Within GFN1-xTB (tight binding), ordered InP0.5As0.5 (space group P-4m2, no. 115) (pressurized to 0.5 GPa) is found to have a volume per atom of 27 Å3/atom.
CaPb5SnGeO2 (space group Amm2, no. 38) was studied in PBEsol, where its heat of formation equals -0.6 eV atom⁻¹.
Within HSE06@PBE, PbHgS2 (space group R3m, no. 160) is found to have a calculated smallest direct gap of 1.749 eV.
Al3P2As (space group I-4m2) was studied in GFN1-xTB (tight binding), where its elastic stiffness c44 equals 45.47 GPa, its Hill-averaged Poisson ratio equals 0.284, its empirical Vickers hardness estimate equals 5.255 GPa, its longitudinal sound speed in the polycrystalline material equals 6.414 km/s, its transverse wave speed cT in a polycrystalline solid equals 3.520 km/s and its ΘD (elastic) equals 420.4 K.
ScB6N7 (space group Fmm2, no. 42) was studied in LDA (remark: doubtful: it includes the strain energy of another functional's geometry), where its heat of formation equals -1.3 eV atom⁻¹.
Within rev-vdW-DF2, IrRhPt6 (space group P-6m2, no. 187) (biaxially strained by -1.2% in the (0001) plane) is found to have an electronic DOS in a window of about ±0.2 eV centered on the Fermi energy of 1.737 states/eV per atom.
Within PBE, Mn6ZnSn6 (space group P6/mmm, no. 191) is found to have a heat of formation of 0.1 eV atom⁻¹.
A two-dimensional crystal of AlN was studied in PBEsol, where its calculated energy gap equals 3.0 eV.
GdCoAl4 (space group Pmma, no. 51) was studied in PBE+U, where its volume per atom equals 17 Å3/atom.
Within revPBE, ordered PbS0.5Se0.5 (space group P4/mmm, no. 123) is found to have a volume per atom of 30 Å3/atom.
Within PBE+D3(BJ), zincblende CdS is found to have a volume per atom of 26 Å3/atom. Measurements on it find a volume of 24.81 Å³/atom (diffraction).
Within GW (G0W0@PBE), MgO (-0.75% strain applied along the [110] axis) is found to have a calculated energy gap of 6.9 eV. In experiments on unstrained MgO (Fm-3m), the band gap is 7.8 eV (direct).
Within r²SCAN, ZrTiN2 (space group Pmmn) is found to have an electronic DOS in a window of about ±0.2 eV centered on the Fermi energy of 0.322 states/eV per atom.
Within PBE+D3(BJ), NiBr2 (space group R-3m, no. 166) (biaxially strained by +1.6% in the (0001) plane) is found to have a cell length a of 3.697 angstrom, a cell parameter along the c axis of 17.96 angstrom, a mass density of 5.121 g cm⁻³, a ⟨dNN⟩ of 2.544 angstrom, a shortest Ni–neighbor distance in the first coordination shell of 2.544 angstrom and a distance from Ni to its farthest first-shell neighbor of 2.544 angstrom. Experiment gives unstrained NiBr2 (CdCl2 type, R-3m) a = 3.708 Å. Experiment gives unstrained NiBr2 (R-3m) a density of 5.1 g/cm³.
cubic NbC was studied in PBE, where its electronic DOS in a window of about ±0.2 eV centered on the Fermi energy equals 0.371 states/eV per atom, its Fermi-surface average of vF equals 7.994 10⁵ m/s, its G_VRH equals 203.1 GPa, its isotropic Young's modulus in the Voigt–Reuss–Hill (VRH) scheme equals 497.8 GPa, its elastic stiffness c11 equals 662.1 GPa and its elastic stiffness c12 equals 121.9 GPa. Experiment gives it a shear modulus of 200 GPa (cubic, 293 K), a Young's modulus of 580 GPa, a C11 of 620 GPa (rock salt, single crystal) and a C12 of 200 GPa (rock salt, single crystal).
NbMoS2Se2 (space group P-6m2) was studied in PBE, where its electronic DOS in a window of about ±0.2 eV centered on the Fermi energy equals 0.457 states/eV per atom.
Within PBEsol, B1 HfC is found to have an electronic DOS in a window of about ±0.2 eV centered on the Fermi energy of 0.144 states/eV per atom, a Drude plasma energy ħω_p averaged over directions of 3.546 eV and an orientation-averaged ρλ product of 27.06 10⁻¹⁶ Ω m².
wurtzite MgTe (biaxially strained by -1.5% in the (10-10) plane) was studied in PET-MAD-S 1.6 (machine-learned potential), where its volume per atom equals 33 Å3/atom. When unstrained MgTe (P63mc) is measured, the volume is 33.00 Å³/atom (diffraction).
Within PBE+D3(BJ), rutile SnO2 (biaxially strained by +1.6% in the (001) plane, cell otherwise fixed) is found to have a CBM effective mass of 0.16 m_e. As measured, unstrained SnO2 (P42/mnm) has an electron mass of 0.3 m_e (density-of-states).
La2Au4GaSb (space group R-3m, no. 166) (biaxially strained by -2.4% in the (10-10) plane) was studied in PW91, where its calculated energy gap equals 0.0 eV.
ordered AlP0.25As0.5Sb0.25 (space group P3m1, no. 156) was studied in SevenNet-0 (machine-learned potential), where its G_VRH equals 26.26 GPa, its isotropic Young's modulus in the Voigt–Reuss–Hill (VRH) scheme equals 69.50 GPa, its elastic stiffness c11 equals 102.9 GPa, its elastic stiffness c12 equals 48.21 GPa, its elastic stiffness c13 equals 40.87 GPa and its elastic stiffness c33 equals 124.9 GPa.
A two-dimensional crystal of ordered Hf0.5Zr0.5SSe (isotropic in-plane strain of +1%) was studied in HSE06@PBE (remark: doubtful), where its IP equals 6.4 eV.
Within MACE-MPA-0 (machine-learned potential), VTaSi2 (space group R-3m, no. 166) is found to have a bulk modulus B of 122 GPa.
Sn3TeSe3S2 (space group R3) was studied in PET-OMAD-S (machine-learned potential), where its volume per atom equals 26 Å3/atom.